Computed values

[DFT (LDA)] HfTiS2Se2 in No. 6 (remark: doubtful: it includes the strain energy of another functional's geometry): heat of formation = -1.4 eV/atom
[DFT-PBEsol] BaIr2P2 in No. 139, neutral Ir_P defect, 25-atom cell: density of states within about 0.4 eV of the Fermi energy = 0.336 states/eV per atom
[DFT-r2SCAN] In2Ga2SSe3 in No. 8, two-dimensional (2D) nanosheet, 2 layers: hole conductivity effective mass (directional harmonic mean) = 3.060 m_0
[AM05] W2MoSi6 in C222 (remark: doubtful: it includes the strain energy of another functional's geometry): heat of formation = -0.5 eV/atom
[DFT-PBEsol] MgZnO2 in R-3m, (11-20) surface, 9.0 Å film: calculated band-gap energy = 1.1 eV [measured: MgZnO2 (alloy, P63mc): band gap = 4.5 eV (film)]
[PBE+D3(BJ)] MoSSe in No. 164, Br_S defect, 1 in 8: lattice parameter a = 3.215 Å, c-axis length = 12.47 Å, doped-site bond distance d_avg, averaged over the 3 nearest neighbours = 2.606 Å, ΔV/V (per-atom volumes) = 0.886 %
[DFT-PBE] LiAuAsCl in Pmmn (remark: doubtful: the k-mesh, or the interpolation on it, may be too coarse): density of states within about 0.2 eV of the Fermi energy = 0.166 states/eV per atom
[DFT-PBE] Ga2Al2SiO8 in No. 12, (001) surface, 22.5 Å film: electron affinity (EA) = 4.9 eV